Calculated properties

Q: What does PBEsol give for B2 ZrPt?
A: The V/N is 18.2 Å^3/atom.
In the lab, it shows a volume of 18.13 Å³/atom (diffraction).

Q: What does PBE give for InGaNAs (R3m, rhombohedral)?
A: The ΔE_f is 0.22 eV/atom.

Q: What does PBEsol give for TiNiSi₂ (P4/mmm, tetragonal) ((001) in-plane biaxial strain of +2%, no out-of-plane cell relaxation)?
A: The electronic DOS in a window of about ±0.2 eV centered on the Fermi energy is 0.477 states/eV per atom, the average Fermi velocity is 4.280 10⁵ m/s, the E_strain is 10.31 meV/atom and the average in-plane stress (σ_xx + σ_yy)/2 (tensile > 0) is 7.127 GPa.

Task: estimate the LDA result for ScAlN2 (R-3m).
Answer: minimum optical phonon frequency ω_min at the Γ point (imaginary modes negative) 223.9 1/cm and ε_∞ (isotropic average) 8.110

Task: estimate the PBE result for CdZn₂Te₃ (P3m1, trigonal) ([11̄00] axis strained uniaxially by -2%).
Answer: minimum optical phonon frequency ω_min at the Γ point (imaginary modes negative) 30.45 1/cm

Q: What does mBJ give for Sc₂GaAlO₆ (P6̄m2, hexagonal)?
A: The electron band mass is 0.69 m_e.

Q: What does LDA give for MgSnGe2Sb4 (Cm)?
A: The V/N is 25.0 Å^3/atom.

Q: What does LDA give for Sn₂SbBr (P6̄m2, hexagonal)?
A: The V/N is 30.3 Å^3/atom.